Computed values

Within r²SCAN+D3(BJ), rhombohedral Sb2Se2Te in R3m, No. 160 is found to have a theoretical energy band gap of 0.31 eV.
the (110) body-centered cubic molybdenum surface (d_slab = 11.2 Å) was studied in GGA-PBEsol, where its theoretical energy band gap equals 0.00 eV. Experiment gives bulk Mo (Im-3m) a band gap of 0 eV (a metal, no gap).
The (001) surface of baddeleyite-type TiO2 in P21/c (7.4 Å film) was studied in LDA+U (remark: doubtful: the cells may differ in a second way, such as a distortion that only some of them made, so their differences needn't come from the stated change), where its theoretical energy band gap equals 3.15 eV. Measurements on bulk TiO2 (tetragonal) find a band gap of 3.05 eV.
Within PBE+SOC, the (001) rock salt lanthanum monosulfide surface in Fm-3m, No. 225 (d_slab = 14.5 Å) is found to have a theoretical energy band gap of 0.00 eV. When bulk LaS (Fm-3m) is measured, the band gap is 0 eV (a metal, no gap).
Within HSE06@PBE, the (010) orthorhombic calcium fluoride surface in Pmc21, No. 26 (d_slab = 16.7 Å) is found to have a theoretical energy band gap of 8.05 eV. Experimentally, bulk CaF2 (Fm-3m) has a band gap of 12.6 eV.
Within GGA-PBEsol, the (010) surface of MgCd2S3 in Imm2 (12.2 Å film) is found to have a theoretical energy band gap of 2.01 eV.
A (110) thin film of gallium nitride (with a thickness of about 10 Å) was studied in r²SCAN+D3(BJ), where its theoretical energy band gap equals 1.97 eV.
Within HSEsol, trigonal BrCrLiP in P3m1, No. 156 is found to have a theoretical energy band gap of 1.32 eV.
Within r²SCAN, orthorhombic Al4NbNi2Ti in Pmm2, No. 25 is found to have a theoretical energy band gap of 0.00 eV.
Within GGA-PBEsol, the (10-10) trigonal ordered Hf0.5Ti0.5N surface in P-3m1, No. 164 (d_slab = 10.5 Å) is found to have a theoretical energy band gap of 0.00 eV.
D023 HfAl3 in I4/mmm was studied in r²SCAN+rVV10, where its theoretical energy band gap equals 0.00 eV. Measurements on it find a band gap of 0 eV (metallic, no gap).
Within GGA-PBEsol, Ag6AsPS6 in R3 is found to have a theoretical energy band gap of 0.95 eV.
Within HSE06@PBE, trigonal Al2As2GaP in P3m1, No. 156 is found to have a theoretical energy band gap of 1.94 eV.
monoclinic GeHfN8Si4 in Pm, No. 6 was studied in PBE0@PBE, where its theoretical energy band gap equals 5.05 eV.
Within GGA-PBEsol, the (100) tetragonal As2Au2Sr surface in P4/nmm, No. 129 (d_slab = 4.5 Å) is found to have a theoretical energy band gap of 0.00 eV.
The (110) surface of chalcopyrite ZnGeP2 in I-42d (7.7 Å film) was studied in PBE0@PBE, where its theoretical energy band gap equals 1.98 eV. When bulk ZnGeP2 (chalcopyrite, I-42d) is measured, the band gap is 2.2 eV (298 K).
the (100) tetragonal AlGa2P3 surface in I-4m2, No. 119 (d_slab = 5.8 Å) was studied in PBE+D3, where its theoretical energy band gap equals 0.43 eV.
the (110) orthorhombic GeSiV surface in F222, No. 22 (d_slab = 8.2 Å) was studied in r²SCAN, where its theoretical energy band gap equals 0.00 eV.
MgZnTe2 in Cm was studied in GGA-PBEsol, where its theoretical energy band gap equals 1.30 eV.
Within GGA-PBE, a freestanding sheet of rhombohedral cadmium chloride in R-3m, No. 166 (1-layer-thick film) is found to have a theoretical energy band gap of 3.98 eV. When bulk CdCl2 (R-3m) is measured, the band gap is 6.4 eV (single crystal, near-normal-incidence reflectance).
orthorhombic aluminum hydride in Pnnm, No. 58 was studied in r²SCAN, where its theoretical energy band gap equals 3.72 eV. Experimentally, AlH3 (R-3c) has an optical gap of 3.72 eV (powder, UV-vis diffuse reflectance absorption edge).
A sheet of MoReS4 in Pmmn (1 layer) was studied in PBE+D3(BJ), where its theoretical energy band gap equals 0.00 eV.
Within HSE06@PBE, a (101) thin film of zinc thiogallate (approximately 9 Å thick, indexed in the unit cell of the ordered structure) is found to have a theoretical energy band gap of 3.22 eV.
Within HSE, the (100) surface of Cd2ZnS2Se in Imm2 (4.1 Å film) is found to have a theoretical energy band gap of 3.21 eV.